[revPBE] CoCl2 (P-3m1), sheet, 1 layer: net magnetization = 1.00 μ_B/atom
[PBEsol] CeNi2Ge2 (I4/mmm), (100) surface, 8.2 Å film: net magnetization = 0.10 μ_B/atom
[PBEsol] Si3H, sheet, with Cl for the outermost H: ionization potential = 5.63 eV
[PBEsol] orthorhombic BaBr2 (Pnma): heat of formation = -2.40 eV atom⁻¹; vs expt.: formation enthalpy -180.4 kcal/mol (298 K)
[optB88-vdW] rutile-type IrO₂: density of states N(E) averaged over approximately E_F ± 0.4 eV = 0.496 states/eV per atom
[AM05] TlPb (R3̄m), (112̄0) face, 6.9 Å film: vacuum work function = 3.52 eV
[PBEsol] Ge₄STe₃ (Pm), Te_Ge⁰ defect (site 4 of 4), 32-atom cell, from the pure elements: formation energy = 1.04 eV
[rev-vdW-DF2] CdZnSe2 (P3m1), (11-20) surface, 4.1 Å film: EA = 3.87 eV
[PBE] Ba2YTaO6 (Fm-3m), Sn substituting for Ta, 1 in 4: a = 8.550 Å, doped-site bond distance d_avg, averaged over the 6 nearest neighbours = 2.087 Å, ΔV/V (per-atom volumes) = 0.796 %
[rev-vdW-DF2] BAs (P63/mmc): volume per atom = 18.5 Å3/atom; vs expt.: BAs (F-43m): volume 13.63 Å³/atom (diffraction)
[PBEsol] Mn₃Fe₄ (R3̄m), Co_Fe defect (next to 1 Fe and 7 Mn), 6.25% Co: density of states N(E) averaged over approximately E_F ± 0.4 eV = 1.258 states/eV per atom, spin polarisation near the Fermi level = 39.06 %, M_tot per cell = 44.64 μB, maximum local spin moment = 1.995 μB
[PBEsol] beta-MoGe₂, (110) face, 9.4 Å film: vacuum work function = 4.37 eV
[PBEsol] In₄PAs₃ (Amm2) (remark: doubtful): Debye temperature from elastic constants = 230.6 K
[LDA] In₂SeS (P6̄m2): heat of formation = -0.56 eV atom⁻¹
[PBE] Nb2C (P-3m1), (11-20) surface, 6.3 Å film: surface energy per unit area = 3.06 J m⁻²
[PET-OMat-S (machine-learned potential)] α-Sn, As_Sn defect, 1 in 32: substitution energy E_sub = 0.22 eV
[PBE] Ga₃As₂Sb (P3m1), Fᵢ⁰ defect, 36-atom cell, from the pure elements: formation energy = -2.13 eV
[PBEsol] AlB₂ (P6/mmm), (101̄1) face, 12.2 Å film: average nearest-neighbor distance ⟨d_NN⟩ = 1.905 Å, slab thickness d between the centres of the outermost atoms = 10.52 Å, shortest interatomic distance = 1.708 Å
[PBEsol] SnSi₅C₄Ge₂ (P1), Va_C⁰ defect (site 2 of 4), 24-atom cell: density of states N(E) averaged over approximately E_F ± 0.4 eV = 0.194 states/eV per atom
[PBEsol] Pt₂Bi₃ (P6₃/mmc), Pb_Bi defect (4-fold site), 16.7% Pb: a = 4.621 Å, c-axis length = 13.18 Å, doped-site bond distance d_avg, averaged over the 4 nearest neighbours = 2.836 Å, ΔV/V (per-atom volumes) = -0.389 %
[vdW-DF] InGaZnO₄ (R3m), (112̄0) face, 5.0 Å film (remark: doubtful: the cells may differ in a second way, such as a distortion that only some of them made, so their differences needn't come from the stated change): ionization potential = 5.90 eV
[PBEsol] Ba₂TiO₄ (I4/mmm): calculated band gap E_g = 1.78 eV
[r2SCAN] Hf₂Ti₂NbN₅ (R3m), Va_N⁰ defect (site 1 of 5), 40-atom cell: average outward relaxation of the first-neighbor shell around the defect = 0.049 Å, maximum host-atom displacement = 0.137 Å
[PBEsol] orthorhombic tridymite (SiO₂) (C222₁), (110) face, 13.1 Å film: surface energy per unit area = 1.84 J m⁻²; vs expt.: SiO2 (amorphous): mean surface energy 0.27 J/m² (surface enthalpy)
[LDA] 6H-ZnS (P6₃mc), (101̄0) face, 4.4 Å film: ionization potential = 4.94 eV; vs expt.: ZnS (phase not stated): ionisation energy 7.5 eV
[PBE+D3(BJ)] orthorhombic SiP2 (Pbam), sheet, 2 layers: energy of cleavage = 0.46 J m⁻²
[HSE06] PdSeS (Pca2₁), (100) face, 11.5 Å film: calculated minimum direct band gap = 0.975 eV; vs expt.: bulk PdSeS (alloy, Pbca): band gap 0.65 eV
[BLYP+D3(BJ)] InP, (110) film, about 12 Å thick: ionization potential = 4.72 eV
[PET-OMAD-S (machine-learned potential)] CaMgC₄ (Cm), (010) face, 7.4 Å film: surface energy per unit area = 0.46 J m⁻²
[PBEsol] TeSe5 (C2): Hill-averaged shear modulus G_H = 19.82 GPa, polycrystalline Young's modulus (Hill) = 49.27 GPa, VRH Poisson's ratio = 0.243, longitudinal sound velocity v_l (polycrystalline) = 3.188 km s⁻¹, transverse acoustic velocity v_T in polycrystalline form = 1.857 km s⁻¹
[MACE-MPA-0 (machine-learned potential)] Be₃CdS₂Te₂ (R3m), (112̄0) face, 3.9 Å film: surface energy per unit area = 0.20 J m⁻²
[PBEsol] NaCl-type YSe, (001) face, 8.5 Å film: vacuum work function = 2.64 eV